Computed values

rSCAN predicts that antifluorite Mg<sub>2</sub>Si (-1.2% strain applied along the [111] axis) has an atomic volume of 20.9 A^3/atom. As measured, unstrained Mg2Si (Fm-3m) has a volume of 21.34 Å³/atom (diffraction).
PET-OMat-S (machine-learned potential) predicts that antifluorite Li<sub>2</sub>Se (Fm-3m, cubic) has an atomic volume of 18.0 A^3/atom. As measured, it has a volume of 18.05 Å³/atom (diffraction).